Within SCAN, beta-quartz-type BeF2 (remark: doubtful: it includes the strain energy of another functional's geometry) is found to have an energy of formation of -3.53 eV/atom. When BeF2 (quartz type, P3121) is measured, the formation enthalpy is -1026.8 kJ/mol (298 K).
A 2D sheet of SnPbO2 (P4mm) (2 layers thick) was studied in LDA (remark: doubtful), where its electron affinity equals 4.41 eV.
Within PET-MAD-S 1.6 (machine-learned potential), Rb2SBr3I3 (R3m) is found to have a shear modulus (Hill average) of 7.14 GPa, a Young's modulus (Hill average) of 17.97 GPa, an elastic constant C11 of 22.92 GPa, an elastic constant C12 of 7.31 GPa, an elastic constant C13 of 6.61 GPa and an elastic constant C33 of 24.53 GPa.
Within LDA, a 2D sheet of GeP (C2/m) (2 layers thick) is found to have an ionization energy of 5.09 eV.
Within PBE, a lead-on-aluminum substitution in AlInCu2O4 (P-3m1) (1/4 substitution) is found to have a substitution energy of 5.20 eV.
A phosphorus-on-selenium substitution in In4Te2SeS (P3m1) (1/4 substitution) was studied in PBE+D3(BJ) (remark: doubtful: the moment doesn't fit the electron count, so bands are partly filled on this k-mesh), where its calculated gap between filled and empty levels equals 0.000 eV.
Within PW91, the (110) surface plane of B1 ZnO (10.7 Å thick film) (remark: doubtful: it includes the strain energy of another functional's geometry) is found to have a surface energy of 1.41 J/m2.
Within PBE, the (10-10) surface plane of hexagonal ZnS (13.0 Å thick film) is found to have a calculated band gap of 2.45 eV. Experimentally, bulk ZnS (2H, P63mc) has a band gap of 3.91 eV (2 K, gap at Gamma).
InAlN2 (P-4m2) was studied in PW91, where its volume equals 13.1 Å³/atom.
Within PET-OMAD-S (machine-learned potential), W2MoSi6 (Fmmm) is found to have a volume of 13.3 Å³/atom.
Within PBEsol, InBP2 (R3m) is found to have a lattice constant a of 3.625 Å, a lattice constant c of 18.80 Å, a density of 4.368 g/cm³, a mean distance to the nearest neighbour of 2.117 Å and a shortest distance between two atoms of 1.933 Å.
Within PBE, ThCr2Si2-type Ru2BaAs2 (I4/mmm) is found to have a density of states within about 0.2 eV of the Fermi level of 0.372 states/eV per atom.
The (110) surface plane of half-Heusler BiNiY (F-43m) (13.5 Å thick film) was studied in PW91, where its work function equals 3.54 eV.
The (11-20) surface of InGa2SbAs2 (P3m1) (8.6 Å film) was studied in LDA (remark: doubtful: it includes the strain energy of another functional's geometry), where its surface energy equals 0.64 J/m2.
Within r²SCAN, the (111) surface plane of L12 Zn3Nb (Pm-3m) (9.1 Å thick film) is found to have a work function of 4.26 eV.
Within optB86b-vdW, the (11-20) surface of MgZnO2 (P3m1) (6.5 Å film) is found to have an ionization energy of 5.94 eV.
The (110) surface of HfPdAl (F-43m) (6.5 Å film) was studied in AM05 (remark: doubtful: it includes the strain energy of another functional's geometry), where its surface energy equals 1.85 J/m2.
Within PBEsol, Pd2GeSi (Pmn21) is found to have a calculated band gap of 0.00 eV.
The (110) surface plane of tetragonal SiS2 (8.0 Å thick film) was studied in PBE, where its ionization energy equals 6.76 eV.
The (001) surface plane of MoW (P2_1/m) (5.1 Å thick film) was studied in PBEsol, where its mean distance to the nearest neighbour equals 2.482 Å, its distance between the film's outermost nuclei equals 3.454 Å and its shortest distance between two atoms equals 2.482 Å.
Co3SrBa2O6 (C2) was studied in HSE06, where its net moment equals 0.75 μB/atom.
The (100) surface plane of Al5NP4 (Imm2) (7.5 Å thick film) was studied in PBE, where its electron affinity equals 4.14 eV.
AgGa3Mg8Li4 (Pm-3m) was studied in revTPSS, where its density of states within about 0.4 eV of the Fermi level equals 0.224 states/eV per atom and its energy of mixing from LiMg2Ag and LiMg2Ga in the Fm-3m structure equals -16.65 meV/atom.
Within r²SCAN, Mg substituting for In in Sc2InN3 (P-3m1) (1 in 8) is found to have a substitution energy of -1.14 eV.
Within r2SCAN0, the (010) surface plane of Rh3LiNa2O6 (C2/m) (9.4 Å thick film) is found to have an electron affinity of 2.47 eV.
The (11-20) surface of GaAlN2 (P3m1) (6.3 Å film) was studied in PBEsol+D3 (remark: doubtful: it includes the strain energy of another functional's geometry), where its surface energy equals 2.50 J/m2.
The (11-20) surface plane of AlGa2P3 (P3m1) (3.9 Å thick film) was studied in LDA, where its electron affinity equals 3.97 eV.
Within PBE0@PBE, a 2D sheet of orthorhombic GeS (layer number N = 1) is found to have a calculated smallest direct gap of 3.288 eV. Experimentally, bulk GeS (Pnma) has a smallest direct gap of 1.59 eV (single crystal, 295 K, photoreflectance).
A neutral Sn-on-Ti antisite in TiSnSe4 (P-3m1) (24-atom cell) was studied in PBE+D3(BJ), where its mean outward shift of the defect site's first shell of neighbours equals 0.122 Å and its largest shift of a host atom equals 0.126 Å.
Within MS2, the (100) surface plane of Ga2PAs (Pmn2_1) (7.9 Å thick film) is found to have an electron affinity of 3.77 eV.
Within HSE06@PBE, ZnCdSSe (Pmc2_1) is found to have a calculated band gap of 1.93 eV. In the lab, Cd0.5Zn0.5S0.5Se0.5 (wurtzite, P63mc) shows a band gap of 2.45 eV (film, 300 K, optical transmission).
A neutral missing gold atom in AuLi3 (Fm-3m) (supercell size: 32 atoms) was studied in rSCAN, where its density of states within about 0.4 eV of the Fermi level equals 0.326 states/eV per atom.